Simulation summary

## beta-SnAg8Se6
r2SCAN meta-GGA results
volume: 23.2 Å³ per atom
lab value: volume = 22.80 Å³/atom (diffraction)

## AuCoZr3 (C2/m, monoclinic)
r2SCAN meta-GGA results
volume: 19.8 Å³ per atom

## TaCuBa2S6 (P-3m1, trigonal)
r2SCAN meta-GGA results
volume: 22.7 Å³ per atom

## FeNi2 (I41/amd)
r2SCAN meta-GGA results
volume: 11.0 Å³ per atom